According to rev-vdW-DF2, MoTe₄Zr (Cm) has a calculated E_g of 0.00 eV.

According to HSEsol, the (11-20) surface of KTlI2 (R-3m) (9.8 Å film) has a calculated E_g of 3.77 eV.

At the PBEsol level, CsLi₂O₄RbSi (P1̄) shows a calculated E_g of 4.26 eV.

According to HSE03, the (100) InIr surface (C2/m) (12.0 Å thick) has a calculated E_g of 0.00 eV.

At the HISS level, In₂Nb₅ (C2/m) shows a calculated E_g of 0.00 eV.

At the HSE06 level, the (110) surface of Cu2CdSiS2Se2 (Fmm2) (5.5 Å film) shows a calculated E_g of 2.43 eV.

According to HSE03+SOC, a sheet of TaTe2 (R3m) (2 layers) has a calculated E_g of 0.00 eV. Measurements on bulk TaTe2 (C2/m) find a band gap of 0 eV (metallic, no gap).

At the PBEsol level, the (112̄0) GaSiSr surface (P6̄m2) (10.4 Å thick) shows a calculated E_g of 0.00 eV.

At the HSE06+D3 level, Sn4GeSe10 (C2/m) shows a calculated E_g of 1.06 eV.

According to HSE06, the (110) Br₅In₂K₃ surface (I4/mmm) (9.8 Å thick) has a calculated E_g of 2.94 eV.

According to HSE06, the (112̄0) AuH₂Li surface (R3̄m) (4.7 Å thick) has a calculated E_g of 2.44 eV.

According to rev-vdW-DF2, Br₆InRh (C2) has a calculated E_g of 1.41 eV.

At the HSE06 level, Pt2Ni5Al7 (P2/m) shows a calculated E_g of 0.00 eV.

According to HSE12+SOC, Al₂B₂Ni (P4/mbm) has a calculated E_g of 0.00 eV.

At the LDA level, Br₄CdGe (C2/m) shows a calculated E_g of 2.14 eV.

According to r2SCAN+SOC, the (010) surface of Pt5In (C2/m) (8.5 Å film) has a calculated E_g of 0.00 eV.

At the HSE06 level, ordered CdSe₀.₂Te₀.₈ (Imm2) shows a calculated E_g of 1.36 eV. As measured, CdSe0.2Te0.8 (alloy, F-43m) has a band gap of 1.43 eV (photoluminescence).

At the HSE06 level, Au3Cu (Pmmn) shows a calculated E_g of 0.00 eV. In experiments on Au3Cu (ordered L1_2, Pm-3m), the band gap is 0 eV (metallic, no gap).

At the r²SCAN level, the (110) CaGaI₃ surface (C2/m) (19.4 Å thick) shows a calculated E_g of 3.38 eV.

At the HSE06 level, the (100) PdTa₈ surface (I4/mmm) (4.8 Å thick) shows a calculated E_g of 0.00 eV.

According to HSE06, the (001) Cr₂Pt₈V surface (Immm) (17.3 Å thick) has a calculated E_g of 0.00 eV.

At the PBEsol level, the (010) surface of CdHgSe2 (Cm) (6.5 Å film) shows a calculated E_g of 1.04 eV.

According to PBEsol, ordered Na₁.₅Li₀.₅CO₃ (P6̄m2) has a calculated E_g of 3.11 eV.

At the HSE06 level, the (100) PtSeSn surface (Pca2₁) (12.5 Å thick) shows a calculated E_g of 0.25 eV.

According to r²SCAN, Mg6Pd2AlGa (Pmm2) has a calculated E_g of 0.00 eV.

At the r2SCAN+SOC level, the (10-10) surface of Hf6AlAs2 (P-62m) (12.5 Å film) shows a calculated E_g of 0.00 eV.

At the HSE12s level, a sheet of Ge3As2P (C2/m) (2 layers) shows a calculated E_g of 1.56 eV.

At the HSE06 level, the (112̄0) Al₂IrLa surface (R3m) (10.9 Å thick) shows a calculated E_g of 0.00 eV.

At the PBEsol+D3(BJ) level, a (001)-oriented film of BaBi₂Sn (roughly 9 angstroms thick, using the ordered phase's crystallographic axes, outermost bismuth atoms replaced by antimony) shows a calculated E_g of 0.00 eV.

According to LDA, a 2D sheet of Ag₂I₆Tc (R3̄) (2-layer stack) has a calculated E_g of 0.00 eV.

At the PBEsol level, Y3Lu3Ru4Ni2 (I4/mmm) shows a calculated E_g of 0.00 eV.

At the r²SCAN level, Nb₄O₅ (P4₂/nmc) shows a calculated E_g of 0.00 eV.